When LiLuC [F-43m] is calculated with PET-OMAD-S+D3(BJ) (machine-learned potential), the volume per atom is 13.1 Å³/atom.

We ran Stillinger-Weber (force field) on Cd2Zn3S2Te3 [R3m] and found that its K_0 is 64 GPa.

When alpha-PbO2-type TiO2 (+2.4% [010] uniaxial strain, lateral dimensions fixed) is calculated with HISS, the theoretical E_g (direct) is 4.924 eV. Experimentally, unstrained TiO2 (anatase, I41/amd) has a smallest direct gap of 3.5 eV.

When Sn3SiO8 [Cmmm] is calculated with PBEsol, the G_VRH is 106.1 GPa, the Young's modulus (Voigt–Reuss–Hill average) is 272.9 GPa, the polycrystalline Poisson's ratio ν (Hill average) is 0.285, the polycrystalline longitudinal sound velocity is 7.413 km s⁻¹, the transverse elastic wave velocity in the polycrystal is 4.062 km s⁻¹ and the Debye temperature from elastic wave velocities is 605.9 K.

When NiGa2Se4 [P-42m] is calculated with PBEsol, the density of states within about 0.2 eV of the Fermi energy is 0.624 states/eV per atom, the spin polarisation of the electronic states near the Fermi level is -22.17 %, the G_VRH is 20.35 GPa, the Young's modulus (Voigt–Reuss–Hill average) is 52.92 GPa, the C11 is 61.49 GPa and the C12 is 37.39 GPa.

When PdCo8 [I4/mmm] (+3% biaxial strain in the (001) plane, other dimensions held) is calculated with PBEsol (remark: without LO-TO splitting), the highest phonon wavenumber at q = 0 (without LO–TO splitting) is 251 cm-1.

When Mg3Nb2O8 [R-3m] is calculated with r²SCANh, the volume per atom is 11.8 Å³/atom.

We ran AM05 on CaAuZn2Ge [I4mm] and found that its ΔH_f is -0.45 eV per atom.

We ran PET-OMat-S+D3(BJ) (machine-learned potential) on ScBiO4 [P2/c] and found that its min. optical phonon freq. at Γ (imag. as negative) is 111.5 cm-1, its mean phonon thermal conductivity κ_ph at a temperature of 300 K is 10.25 W/m·K and its average lattice thermal conductivity of the isotopically pure crystal at 300 K is 10.26 W/m·K.

When Ag2ZnPbTe4 [I-4] is calculated with SevenNet-l3i5 (machine-learned potential), the ΔH_f is -0.19 eV per atom.

When ordered TaW0.5Mo0.5 [P4mm] is calculated with EAM (force field), the min. optical phonon freq. at Γ (imag. as negative) is 111.4 cm-1.

We ran PBEsol on Be2Zn2Se3Te [R3m] and found that its volume per atom is 20.9 Å³/atom.

We ran LDA on Ga6P2As3Sb [P-4m2] and found that its ΔH_f is -0.30 eV per atom.

When Sc2Te3 [P2_1/m] is calculated with PET-OMat-S (machine-learned potential), the ΔH_f is -1.22 eV per atom.

When Ga2AlN2P [Imm2] (+2.4% (001) biaxial strain, out-of-plane dimension fixed) is calculated with PBEsol, the mean nearest-neighbour distance is 2.019 Å, the minimum first-shell distance around P is 2.313 Å and the longest P–X distance (X = first-shell neighbor) is 2.347 Å.

We ran HSE06 on 1T-HfSe2 [P-3m1] (+5.4% shear strain between [1-100] and [11-20]) and found that its theoretical VBM–CBM gap is 0.89 eV. As measured, unstrained HfSe2 (CdI2-type layered hexagonal, P-3m1) has a band gap of 1.22 eV (single crystal, 300 K, optical absorption).

When NaCu3O2 [P2] is calculated with N12 (remark: doubtful), the directional harmonic mean hole mass ⟨1/m_h*⟩⁻¹ is 2.203 m_e.

We ran rVV10 on In2Al2Te3S3 [Cm] and found that its ΔH_f is -0.54 eV per atom.

When In4Al2PSb5 [P3m1] (+3% (0001) biaxial strain, out-of-plane dimension fixed) is calculated with PET-OMat-S (machine-learned potential) (remark: without LO-TO splitting), the highest phonon wavenumber at q = 0 (without LO–TO splitting) is 298 cm-1.

We ran r2SCAN on Zn2Y2Cu2As3P [Cm] ((001) in-plane biaxial strain of -1%) and found that its longest Y–X distance (X = first-shell neighbor) is 3.548 Å and its relative change in the (001) interplanar spacing is 1.081 %.

When Ba2Bi2O7 [Imma] is calculated with SevenNet-l3i5 (machine-learned potential), the min. optical phonon freq. at Γ (imag. as negative) is 36.14 cm-1.

When GaAl2N3 [P6_3mc] ((0001) in-plane biaxial strain of +0.5%) is calculated with SCAN+rVV10, the theoretical E_g (direct) is 3.673 eV. In experiments on GaAl2N3 (alloy, P63mc), the band gap is 4.87 eV (film, optical transmittance and reflectance).

When BiGeSbSe4 [R3m] is calculated with rVV10, the ΔH_f is -0.29 eV per atom.

When SnGe4C [P3m1] is calculated with PBEsol, the C33 is 161.8 GPa, the C44 is 36.40 GPa, the polycrystalline Poisson's ratio ν (Hill average) is 0.283, the empirical Vickers hardness estimate is 5.361 GPa, the polycrystalline longitudinal sound velocity is 4.583 km s⁻¹ and the transverse elastic wave velocity in the polycrystal is 2.522 km s⁻¹.

We ran r²SCAN+rVV10 on TaPd2Ni [P4/mmm] (-3.6% biaxial strain in the (001) plane) and found that its net magnetization is 0.18 μB per atom.

We ran HSE06 on K2RbSc3Se6 [Cm] and found that its theoretical E_g (direct) is 3.022 eV.

When SrPb2Te3 [P-3m1] is calculated with rSCAN, the theoretical E_g (direct) is 1.539 eV.

We ran r2SCAN on LaCuS2 [P3m1] (P = 1 GPa) and found that its volume per atom is 22.4 Å³/atom. Experiment gives LaCuS2 (P21/c) at ambient pressure a volume of 20.86 Å³/atom (diffraction).

When Ni2PdS4 [Cmmm] (P = 3 GPa) is calculated with LDA, the density of states within about 0.2 eV of the Fermi energy is 0.565 states/eV per atom.

We ran rVV10 on Sb2S2Se [R-3m] and found that its ΔH_f is -0.30 eV per atom.

We ran PBEsol on BaTiN2 [P4/nmm] (remark: doubtful) and found that its ε_s is 37.9.

When Sr4GeS5 [I4] (at 2 GPa) is calculated with MACE-MPA-0 (machine-learned potential), the volume per atom is 25.8 Å³/atom.